We ran r2SCAN meta-GGA on substitutional Cu on the Ta site in amorphous Ni50Ta50 (averaged over the different sites) (remark: not checked against measurements; a learned potential made the glass; only 2 sites gave a value) and found that its substitution energy (against bulk Cu and bulk Ta) is 0.15 eV.

When the reaction AlH(Me-amd)* → Al(Me-amd)* + H* on Ir(111) (Me-amd: N,N'-dimethylacetamidinate) is calculated with harmonic transition-state theory on RPBE//rev-vdW-DF2 (remark: a bond is so stretched that an adsorbate may be little more than its pieces), the log10 of the forward rate constant in s⁻¹ (200 °C) is 11.9, the log10 of the forward rate constant in s⁻¹ (300 °C) is 12.2 and the log10 of the forward rate constant in s⁻¹ (400 °C) is 12.4.

We ran PBE0-D3(BJ)/SMD//B3LYP-D4 on Si-O scission by OH⁻(aq) in Si(OH)3-OGa(OH)2(H2O) (Ga silicate cluster) (plus 3 explicit H2O, etchant conc. 1 M, proceeding associatively) (remark: this method missed its lab check; includes the metal's uptake of water; the metal may hold too few waters; forms with a further bridge, which can be much lower, were left out) and found that its Gibbs energy of the reactant complex relative to the separated reactants (25 °C) is -70.2 kJ/mol, its Gibbs energy of the first transition state relative to the separated reactants (Si-O forms and 2 H transfers, 25 °C) is 32.6 kJ/mol, its Gibbs energy of the intermediate relative to the separated reactants (adduct, 25 °C) is -14.9 kJ/mol, its Gibbs energy of the second transition state relative to the separated reactants (Si-O breaks, 25 °C) is -7.9 kJ/mol and its Gibbs energy of the product complex relative to the separated reactants (25 °C) is -57.5 kJ/mol.

When Ge on Ni's site in NiSi (Pnma) is calculated with r2SCAN meta-GGA (remark: not checked against measurements), the formation energy relative to that of Ge's most stable site (extreme Ni-rich limit, where a native defect costs no energy) is 4.39 eV, the formation energy relative to that of Ge's most stable site (extreme Si-rich limit, where a native defect costs no energy) is 0.18 eV and the formation energy relative to that of Ge's most stable site (chemical potentials midway between their two extremes) is 2.29 eV.

When the splitting of C2H5* into CH3* and CH2* on the TaSi2(10-12) surface with silicon as the outermost layer is calculated with harmonic transition-state theory on r2SCAN+rVV10//rev-vdW-DF2 (remark: the same calculation in rev-vdW-DF2 missed its lab check on barriers; the surface itself rearranges), the log10 of the backward rate constant in s⁻¹ (300 °C, per site at unit coverages) is -4.7.

When adsorbed BCl3 on a dried amorphous SiO2 surface having strained, exposed Si atoms and 1.4 free OH groups per nm² (associative (non-dissociative) adsorption at 0.69 nm⁻²) is calculated with r2SCAN+rVV10 (remark: one small patch, and a learned potential made the glass; the surface is metastable, as it has a lower form; at best metastable, as a reacted form is lower in r2SCAN+rVV10), the shortest bond from adsorbate B to surface O is 1.63 Å and the largest change in B-Cl bond length on adsorption is 0.094 Å.

We ran r2SCAN (VASP) on Pd_Ag at the (111) intrinsic stacking fault in Ag (Fm-3m, no. 225) and found that its Bader charge of Pd (on the site nearest the fault plane) is -0.2 e, its shortest Pd-Ag distance (on the site nearest the fault plane) is 2.884 Å, its displacement of Pd off its site (on the site nearest the fault plane) is 0.00 Å, its Bader charge of Pd (far from the fault) is -0.2 e, its shortest Pd-Ag distance (far from the fault) is 2.882 Å and its displacement of Pd off its site (far from the fault) is 0.00 Å.

When the gas-phase reaction Se(OMe)2 → Se(OMe) + OMe is calculated with ωB97M(2)//PBE0-D3(BJ) (remark: not checked against measurements), the bond dissociation enthalpy at 298 K is 246.0 kJ/mol.

We ran transition-state theory on HSE06-D3(BJ)//r2SCAN+rVV10 on the reaction N-H* + Mo(C6H6)2 → N-Mo(C6H6)(C6H6·H)* on amorphous Si3N4 with 4.3×10¹⁴ cm⁻² NH2 and 4.3×10¹⁴ cm⁻² NH (in-plane cell area 1.16 nm², pressure of the gas 10 Pa) (remark: r2SCAN+rVV10 missed its lab check on sticking probabilities; a lower path may exist; an approximate top, which may be no true saddle; its edge-sharing tetrahedra may be unusually reactive; one patch of a glass that a learned potential made; the slab has a lower form) and found that its log10 of the rate constant of the reaction from the adsorbed state in s⁻¹ (250 °C) is -6.0.

We ran CCSD(T)//ωB97X-D3(BJ) on the gas-phase bond fission of TiCl(OH)3 yielding Ti(OH)3 + Cl (remark: not checked against measurements; some of this molecule's thresholds have a large triples correction) and found that its bond dissociation energy at 0 K is 4.24 eV.

We ran harmonic transition-state theory on optB88-vdW//rev-vdW-DF2 on the surface reaction WCl2* + H* → WCl* + HCl* on the Si-terminated (112) surface of tetragonal WSi2 (remark: the same calculation in rev-vdW-DF2 missed its lab check on barriers) and found that its log10 of the forward rate constant in s⁻¹ (200 °C, per site at unit coverages) is -4.7, its log10 of the forward rate constant in s⁻¹ (300 °C, per site at unit coverages) is -1.6, its log10 of the forward rate constant in s⁻¹ (400 °C, per site at unit coverages) is 0.6 and its log10 of the backward rate constant in s⁻¹ (300 °C, per site at unit coverages) is 9.7.

When ε-TiH2 (I4/mmm) is calculated with rev-vdW-DF2, the volume is 7.1 Å³/atom. When TiH2 (I4/mmm) is measured, the volume is 7.25 Å³/atom (diffraction).